DFT results

PBEsol predicts that In₃Ga₃Al₄Sb₁₀ (space group Pm, monoclinic) has a heat of formation of -0.09 eV/atom.
r2SCAN+rVV10 gives Sn₄SiGe₃O₁₆ (space group Immm, orthorhombic) a heat of formation of -1.99 eV/atom.
In experiments on MnAs (P63/mmc), the formation enthalpy is -14 kcal/mol (298 K). PBE predicts that MnAs (space group Pnma) (remark: doubtful: it includes the strain energy of another functional's geometry) has a heat of formation of -0.27 eV/atom.
MACE-MPA-0 (machine-learned potential) predicts that Sr₃CaHf₂Sn₂O₁₂ (space group P-4, tetragonal) has a heat of formation of -2.96 eV/atom.
r2SCAN+D3(BJ) gives Ga2Al2AsP3 (space group Pm) (remark: doubtful: it includes the strain energy of another functional's geometry) a heat of formation of -0.58 eV/atom.
PW91 predicts that MgY₂Ge₂ (space group P4/mbm, tetragonal) (remark: doubtful: it includes the strain energy of another functional's geometry) has a heat of formation of -0.80 eV/atom.
Experimentally, MgY (Pm-3m) has a formation enthalpy of -25.2 kJ/mol (powder). PBE gives CsCl-type MgY a heat of formation of -0.11 eV/atom.
SCAN gives WGeSi (space group I4mm) (remark: doubtful: it includes the strain energy of another functional's geometry) a heat of formation of -0.08 eV/atom.
PET-OMat-S (machine-learned potential) predicts that HfSnS₂Te₂ (space group Pm, monoclinic) (remark: doubtful: it includes the strain energy of another functional's geometry) has a heat of formation of -0.67 eV/atom.
PBEsol gives ordered Sn₀.₃₁₂₅Ge₀.₆₈₇₅ (space group Pm, monoclinic) a heat of formation of 0.07 eV/atom.
PET-OMat-S (machine-learned potential) gives HfZr₂S₂Se₂Te₂ (space group C2, monoclinic) (remark: doubtful: it includes the strain energy of another functional's geometry) a heat of formation of -1.26 eV/atom.
PET-OMAD-S+D3(BJ) (machine-learned potential) predicts that SiGe₃S₄Se₄ (space group P1, triclinic) has a heat of formation of -0.38 eV/atom.